Calculated properties

Task: estimate the PBEsol result for FeSeO4 (Cmcm) (remark: not the ground state).
Answer: D_calc 5.074 g/cc, unit cell dimension a 6.404 Å and average nearest-neighbor distance at the 6-coordinate Fe site 1.878 Å

Q: What does PET-OMat-S (machine-learned potential) give for WMoRuO9 (P4mm) (+1% biaxial strain parallel to (110))?
A: The strain energy is 1.629 meV/atom and the mean in-plane stress (negative in compression) is 2.020 GPa.

Task: estimate the r²SCAN+D3(BJ) result for CsInTe3 (P21/c) (remark: doubtful: it includes the strain energy of another functional's geometry).
Answer: formation energy -0.70 eV/atom

Task: estimate the PBEsol result for Pd3Nb2S8 (Pbam).
Answer: formation energy -0.77 eV/atom

Task: estimate the r²SCAN+D3(BJ) result for InB2Sb2As (P3m1) (at 6 GPa) (remark: doubtful: the gap is so narrow that the bands may be crossed or inverted).
Answer: calculated minimum direct band gap 0.512 eV

Task: estimate the PBEsol result for L11 CoPt (-3% strain applied along the [0001] axis).
Answer: average strain perpendicular to the loading direction 0.778 %

Task: estimate the PBEsol result for thorium orthogermanate (I4_1/a) (-0.75% biaxial strain parallel to (001)) (remark: without LO-TO splitting).
Answer: highest-frequency Γ mode without LO–TO splitting 756 cm⁻¹

Q: What does GFN1-xTB (tight binding) give for wurtzite boron monophosphide?
A: The E − E_ZB is 18.72 meV/atom.

Q: What does SevenNet-0+D3(BJ) (machine-learned potential) give for GaAl3N4 (C2/m) (-1% biaxial strain in the (001) plane)?
A: The V/N is 9.9 Å³ per atom.

Task: estimate the PBEsol result for InGaZnO4 (R3m) (-2% biaxial strain in the (0001) plane).
Answer: unit cell dimension a 3.251 Å, c-axis length 26.29 Å, D_calc 6.497 g/cc, mean nearest-neighbor separation 1.974 Å, minimum first-shell coordination distance d_min of Zn 1.964 Å and longest Zn–neighbour distance in the first coordination sphere 1.978 Å
Experiment gives InGaZnO4 (amorphous) a density of 5.9 g/cm³ (film, X-ray reflectivity).

Task: estimate the PBEsol result for cristobalite-type BAsO4 (I-4) (-1.5% biaxial strain in the (110) plane).
Answer: V/N 11.4 Å³ per atom
In experiments on unstrained BAsO4 (I-4), the volume is 11.26 Å³/atom (diffraction).

Task: estimate the r2SCAN result for ordered Hf0.8Ti0.2N (I4/mmm).
Answer: V/N 11.2 Å³ per atom

Task: estimate the PET-OMat-S (machine-learned potential) result for NaLaNi4Si2 (P-6m2) (remark: without LO-TO splitting).
Answer: highest-frequency Γ mode without LO–TO splitting 372 cm⁻¹

Q: What does HSE06@PBE give for PbSrZr2O6 (Amm2)?
A: The calculated minimum direct band gap is 5.057 eV.

Task: estimate the LDA result for BaPbZr2O6 (Amm2).
Answer: unit cell dimension a 8.252 Å, cell length b 5.837 Å, c-axis length 5.906 Å, D_calc 7.272 g/cc, mean nearest-neighbor separation 2.145 Å and minimum pair distance r_min around Pb sites 2.330 Å

Q: What does PBEsol give for SiSn (Imm2) (-2% uniaxial strain along [100])?
A: The strain energy is 3.394 meV/atom and the uniaxial tensile stress (negative in compression) is -2.023 GPa.